compound, space group, case, measured, method, average volume per atom [A^3/atom]
TaTe4, P4/mcc, uniaxial strain ε = +1.6% along [001], unstrained TaTe4 (P4cc): volume = 28.89 Å³/atom (diffraction), HISS+SOC, 29.7
MoPt, Pmma, +1% uniaxial strain along [001], -, PET-MAD-S 1.6 (machine-learned potential), 15.2